Calculated properties

| Compound | Symmetry | System | Theory | Result | observed |
|---|---|---|---|---|---|
| Ba2InBi2F | P212121 | - | HSE06 | theoretical smallest direct band-gap energy Eg,dir 1.06 eV; theoretical band gap in the presence of spin-orbit coupling 0.50 eV | - |
| TiZnGa2 | P42/mmc | (113) surface | r2SCAN | workfunction 4.30 eV | - |
| wulfenite (MoO4Pb) | I4_1/a, no. 88 | - | r2SCAN | formation energy from the elements -1.97 eV atom⁻¹ | formation enthalpy -1051.9 kJ/mol (wulfenite, 298.15 K) |
| calcium gadolinium copper oxide (Ca8Gd15CuO32) | C2/m, no. 12 | - | HSE06 | theoretical Eg 2.17 eV | - |
| dysprosium indium oxide (DyIn3O6) | Ia-3, no. 206 | (111) surface plane | r2SCAN | surface energy 0.97 J/m2 | - |
| titanium tin oxide (Ti3Sn9O16) | C222, no. 21 | - | r2SCAN | weighted surface energy of the Wulff shape 0.37 J/m2; area fraction of the dominant facet family in the Wulff shape 31 %; degree of flatness of the equilibrium particle shape 1.12; elongation of the Wulff polyhedron 2.91; Wulff shape sphericity Ψ 0.80; ΔEf (5 nm particle) -1.981 eV atom⁻¹ | - |
| vanadium oxide (V2O5) | P4/nmm, no. 129 | - | r2SCAN | theoretical smallest direct band-gap energy Eg,dir 1.34 eV | V2O5 (Pmmn): smallest direct gap 2.3 eV (powder, diffuse reflectance) |
| In4SeS4 | Cm | - | r²SCAN+rVV10 | total magnetic moment per atom 0.00 μ_B/atom | - |